DFT results

According to DFT (PBEsol), tetragonal Sn3Cu2Ag2Ni8Sb (space group I4/mmm, tetragonal) has a theoretical band gap of 0.00 eV.

According to DFT-LDA, a sheet of NbSn2Se6 (space group C2/m) (1 layer) has a theoretical band gap of 0.00 eV.

According to DFT (PBE), the (100) t-HfO2 surface (3.6 Å slab) has a theoretical band gap of 3.93 eV. Experiment gives bulk HfO2 (phase not stated) a band gap of 6.0 eV.

At the HSE06@PBE level, the (100) tetragonal BiMgK surface (space group P4/nmm, tetragonal) (9.7 Å slab) shows a theoretical band gap of 0.99 eV. Experiment gives bulk BiMgK (P4/nmm) a band gap of 0.02 eV (single crystal, 5.2 K, scanning tunnelling spectroscopy).

At the HSE06@PBE level, orthorhombic Al3PAs2 (space group Imm2, orthorhombic) shows a theoretical band gap of 2.10 eV.

According to WC, tetragonal NiCo2Si6 (space group I4/mmm, tetragonal) has a theoretical band gap of 0.00 eV.

At the SCAN level, orthorhombic AlSc3Ga4P8 (space group Fmm2, orthorhombic) shows a theoretical band gap of 1.42 eV.

According to DFT (PBE), tetragonal ordered In0.25Ga0.25Al0.5N (space group I-4, tetragonal) has a theoretical band gap of 2.10 eV.

At the DFT (PBE) level, the (10-10) trigonal Al3GaIn2N6 surface (space group P31m, trigonal) (14.8 Å slab) shows a theoretical band gap of 1.30 eV.

According to RPBE, the (001) surface of VW2Si6 (space group Fmmm) (13.6 Å film) has a theoretical band gap of 0.00 eV.

At the revPBE level, tetragonal AgCuCl2 (space group P-4m2, tetragonal) shows a theoretical band gap of 0.64 eV.

According to DFT-LDA, a sheet of GeC (space group P-6m2) (3 layers) has a theoretical band gap of 1.33 eV.

According to DFT (PBE), the (001) surface of rock-salt ScN (space group Fm-3m) (18.0 Å film) has a theoretical band gap of 0.00 eV. When bulk ScN (Fm-3m) is measured, the band gap is 0.9 eV.

According to HSE06 hybrid DFT, cubic ordered AgBr0.25Cl0.75 (space group Pm-3m, cubic) has a theoretical band gap of 2.14 eV.

At the WC level, the (110) tetragonal WNi surface (space group P4/mmm, tetragonal) (11.2 Å slab) shows a theoretical band gap of 0.00 eV.

According to HSE03, the (100) monoclinic TaAsP surface (space group C2/m, monoclinic) (15.9 Å slab) has a theoretical band gap of 0.00 eV.

According to HSE06@PBE, Janus SnSSe (space group P3m1, trigonal) has a theoretical band gap of 1.40 eV. Measurements on SnSSe (alloy, P-3m1) find a band gap of 1.59 eV (nanostructure, diffuse reflectance).

According to DFT-LDA, monoclinic ordered Ga0.75Al0.25N (space group Pm, monoclinic) has a theoretical band gap of 2.54 eV. When Ga0.75Al0.25N (alloy, P63mc) is measured, the band gap is 3.95 eV (film, 106 nm, 300 K, spectroscopic ellipsometry).

At the DFT (PBEsol) level, monoclinic InAl5SbAs4P (space group Cm, monoclinic) shows a theoretical band gap of 1.04 eV.

According to revPBE, zinc-blende Si0.5Ge0.5 has a theoretical band gap of 0.69 eV. Experimentally, Si0.5Ge0.5 (alloy, amorphous) has an optical gap of 1.43 eV (film, hydrogenated a-Si,Ge:H, about 50 at.% Ge, magnetron sputtered, Tauc plot).

According to DFT (PBE), SnPbSi2Ge4 (space group Cm) has a theoretical band gap of 0.00 eV.

At the r2SCAN+SOC level, rhombohedral Sn3CuAu2 (space group R-3c, rhombohedral) shows a theoretical band gap of 0.00 eV.

According to HSE06@PBE, a sheet of Pt3S3Te2Se has a theoretical band gap of 1.67 eV.

At the DFT (PBEsol) level, a (100) film of Fe2Ni3 (about 7 Å thick ({211} on the underlying cubic axes), with Pt for the outermost Fe) shows a theoretical band gap of 0.00 eV.

According to DFT-LDA, the (001) surface of SnGe5 (space group C2/m) (10.7 Å film, hydrogen-capped) has a theoretical band gap of 0.41 eV.

According to HSE06@PBE, the (110) zinc-blende HfC surface (7.1 Å slab) has a theoretical band gap of 1.03 eV.

According to PBE+D3, the (100) orthorhombic Cu2GeSe3 surface (6.0 Å slab) has a theoretical band gap of 0.00 eV. As measured, bulk Cu2GeSe3 (Imm2) has a band gap of 0.78 eV.

At the DFT-LDA level, Cd2AsPTe6 (space group Cm) shows a theoretical band gap of 0.00 eV.

According to DFT (PBEsol), the (110) tetragonal ordered Sc0.8Al0.2N surface (space group I4/m, tetragonal) (9.8 Å slab) has a theoretical band gap of 0.73 eV.

According to DFT (PBE), δ-GaSe (space group P63mc, hexagonal) has a theoretical band gap of 0.80 eV. Measurements on GaSe (P63mc) find a band gap of 2.3 eV (film, 3 layers, 77 K, scanning tunnelling spectroscopy).

According to PBEsol0, triclinic ordered Ta0.5Nb0.5VO5 (space group P1, triclinic) has a theoretical band gap of 3.86 eV.

At the r2SCAN+D3(BJ) level, silver subfluoride (Ag2F) (space group P-3m1) shows a theoretical band gap of 0.00 eV. Experiment gives it a band gap of 0 eV (a metal, no gap).